Simulation summary

1. RbCdCl3 [P63mc]: GGA-PBEsol E_f -1.48 eV/atom [observed: RbCdCl3 (Pnma): formation enthalpy = -856.3 kJ/mol (by solution calorimetry)]
2. Mo6GaSb [Pm-3]: PET-OMAD-S (machine-learned potential) modulus of rigidity (Hill average) 124.3 GPa, Young's modulus E in the Hill approximation 316.2 GPa, single-crystal elastic constant C11 449.2 GPa, single-crystal elastic constant C12 121.9 GPa, single-crystal elastic constant C44 103.3 GPa, Poisson's ratio (Hill) 0.272
3. tetragonal CuPb₂TeO₆ [I4/m]: GGA-PBEsol (remark: doubtful: the gap is so narrow that the bands may be inverted) directional harmonic mean hole mass ⟨1/mh*⟩⁻¹ 1.107 m₀
4. hexagonal LaNi₅ (lanthanum pentanickel) [P6/mmm], at the lattice parameters of LaZn₅: GGA-PBEsol net magnetic moment μ 0.28 μB/atom
5. NaLiMn2Se4 [Pm]: GGA-PBEsol (remark: doubtful: it includes the strain energy of another functional's geometry) E_f -0.46 eV/atom
6. orthorhombic Al₅Ta₃ [Pmmm]: r²SCAN (remark: doubtful: it includes the strain energy of another functional's geometry) E_f -0.27 eV/atom
7. monoclinic BiSbSeTe₂ [Pm], +3% shear deformation between [010] and [100]: PBEsol+D3 (remark: doubtful: the gap is so narrow that the bands may be crossed or inverted) calculated smallest valence-to-conduction band gap at the same k-point 0.103 eV
8. rhombohedral Co₄GeSi₃ [R3], 4 GPa: LDA a 6.183 angstrom, unit-cell parameter c 7.619 angstrom, crystal density 7.755 g/cm³, mean nearest-neighbour (NN) spacing 2.290 angstrom, shortest bond length from Co to its first coordination sphere 2.279 angstrom, longest center-to-vertex distance in the Co coordination polyhedron 2.725 angstrom